cesium triborate (P212121, orthorhombic) by B3LYP → atomic volume 14.5 Å³/atom [experiment: volume = 13.49 Å³/atom (diffraction)]
Sr (Fm-3m) by revTPSS → lattice parameter along the a axis 6.007 Å [experiment: a = 6.06 Å (fcc, 298 K)]
corundum-type Mg4Ta2O9 by RPBE (remark: the highest of several in any direction) → LO phonon frequency at Γ 763 cm-1
Ag7PbP3S12 (P21/c, monoclinic) by vdW-DF2 (remark: it relaxed far from the starting structure) → ΔH_f -0.28 eV per atom
sodium hexatitanate (C2/m, monoclinic) by SCAN → ΔH_f -3.20 eV per atom [experiment: formation enthalpy = -6320 kJ/mol (powder, 298.15 K, hydrofluoric acid solution calorimetry)]
boron nitride (F-43m, cubic) by revPBE+D3 → elastic constant C33 795 GPa, elastic constant C44 465 GPa, elastic constant C66 465 GPa [experiment: C44 = 480 GPa]
TiS3 (P21/m) by PBE+D3 (remark: without LO-TO splitting) → highest-frequency Γ mode without LO–TO splitting 538 cm-1 [experiment: highest zone-centre phonon = 559 cm⁻¹ (type B, Ag diatomic stretching mode, Raman scattering)]
CsDyZnTe3 (Cmcm, orthorhombic) by BEEF-vdW → atomic volume 38.2 Å³/atom [experiment: volume = 35.46 Å³/atom (153 K, diffraction)]
rhombohedral perovskite lanthanum aluminate by PBE+D3 → atomic volume 10.9 Å³/atom [experiment: volume = 11.05 Å³/atom (diffraction)]
Na2ZnGe2S6 (Cc, monoclinic) by HSEsol → ΔH_f -0.82 eV per atom
GaMo4S8 (F-43m) by optB88-vdW → lattice parameter along the a axis 9.814 Å [experiment: a = 9.73 Å (single crystal, X-ray diffraction)]
orthorhombic cesium lead bromide by PBE → G_iso 6.58 GPa, Young's modulus (isotropic average) 17.5 GPa, Poisson's ratio (polycrystalline average) 0.329, elastic constant C11 26.5 GPa, elastic constant C12 10.2 GPa, elastic constant C13 16.0 GPa [experiment: Young's modulus = 15.8 GPa]
Heusler Ru2TiSn (Fm-3m) by PBEsol → ΔH_f -0.58 eV per atom
HfAu3 (Pmmn, orthorhombic) by optB86b-vdW → ΔH_f -0.51 eV per atom
BaCuSeF (P4/nmm, tetragonal), structure from r2SCAN relaxation by LAK → calculated minimum direct band gap 1.85 eV [experiment: band gap = 3.0 eV (P4/nmm, 298 K, bulk, undoped)]
Rb(H2SeO3)(HSeO3) (P212121, orthorhombic) by vdW-DF3-opt2 → atomic volume 13.4 Å³/atom [experiment: volume = 13.84 Å³/atom (diffraction)]
K2Au2SnS4 (P-1, triclinic) by PBE+D3 → lattice parameter along the a axis 7.208 Å, lattice parameter b 8.146 Å, c 9.131 Å, α 71.99 deg, β 82.54 deg, unit-cell parameter γ 69.25 deg
PdCrO2 delafossite by revPBE (remark: in its own antiferromagnetic order) → magnetization M 0.00 μB per atom
Ba3GeS5 (Pnma, orthorhombic) by B3LYP → atomic volume 29.6 Å³/atom [experiment: volume = 27.49 Å³/atom (296 K, diffraction)]
D023 HfAl3 (I4/mmm) by rev-vdW-DF2 → atomic volume 17.0 Å³/atom
tetragonal thallium indium diselenide by HSEsol → ΔH_f -0.61 eV per atom
anti-NiAs-type chromium monohydride by PBE+U → G_iso 47.3 GPa, Young's modulus (isotropic average) 117 GPa, Poisson's ratio (polycrystalline average) 0.235, elastic constant C11 152 GPa, elastic constant C12 48.5 GPa, elastic constant C13 33.0 GPa
C15 ZrMo2 (Fd-3m) by MS2 → lattice parameter along the a axis 7.566 Å [experiment: a = 7.59 Å (MgCu2 type, as-cast alloy)]
V5Ge3 (I4/mcm, tetragonal) by rVV10 → lattice parameter along the a axis 9.617 Å, c 4.866 Å [experiment: a = 9.566, c = 4.841 Å (polycrystal, powder X-ray diffraction)]